Simulation summary

MACE-MPA-0 (machine-learned potential) run on orthorhombic ordered Sn0.125Ge0.625Si0.25 in Amm2 finished: heat of formation = 0.05 eV/atom
MACE-MPA-0+D3(BJ) (machine-learned potential) run on rhombohedral ordered Cd0.8Hg0.2Se in R3m finished: V/N = 29.1 A^3/atom
r2SCAN+D3(BJ) run on monoclinic Hf2GeS4Se2 in Cm, -0.5% [010] uniaxial strain finished: wavenumber of the lowest-lying optical phonon at the Brillouin zone centre (negative if imaginary) = 57.57 cm^-1
r2SCAN meta-GGA run on BiScS3 in P21/m (remark: doubtful: two programs disagree under PBEsol) finished: conventional unit cell angle β = 97.11 deg
HSE06 hybrid DFT run on monoclinic Sr2InSbO6 in C2/m finished: electron band mass = 0.33 m_e
CAM-B3LYP run on orthorhombic Cu2SiO3 in Cmc2_1, +1.6% biaxial strain parallel to (100) finished: calculated min. direct gap = 5.900 eV
optPBE-vdW run on tetragonal Pd2AuIn in P4/mmm (remark: doubtful) finished: average vF = 5.115 10⁵ m/s
DFT (PBEsol) run on YSH in P63/mmc, +2% biaxial strain in the (11-20) plane finished: V/N = 15.0 A^3/atom
PBEsol+U run on Ti6Sn2O in Fm-3m finished: average DOS within approximately ±0.2 eV of the Fermi level = 1.335 states/eV per atom
HSE06 hybrid DFT run on trigonal Au2CuAl3 in P-3m1 finished: heat of formation = -0.24 eV/atom
rVV10 run on HfZrPtS6 in P3m1, +2.25% biaxial strain in the (0001) plane finished: wavenumber of the lowest-lying optical phonon at the Brillouin zone centre (negative if imaginary) = 23.28 cm^-1
r2SCAN meta-GGA run on tetragonal AgIr2CuAl4 in P4mm finished: average DOS within approximately ±0.2 eV of the Fermi level = 0.245 states/eV per atom
r2SCAN meta-GGA run on cubic Cu2Sb in Fm-3m finished: V/N = 18.2 A^3/atom; vs expt.: Cu2Sb (P4/nmm): volume 16.28 Å³/atom (diffraction)
r2SCAN+rVV10 run on orthorhombic Ti2W2Co2CuPt in Fmmm finished: average DOS within approximately ±0.4 eV of the Fermi level = 0.866 states/eV per atom
HISS run on triclinic Rb3LuBr4Cl2 in P-1 finished: calculated Eg = 6.18 eV
mBEEF run on W3Ti in Fm-3m finished: V/N = 15.3 A^3/atom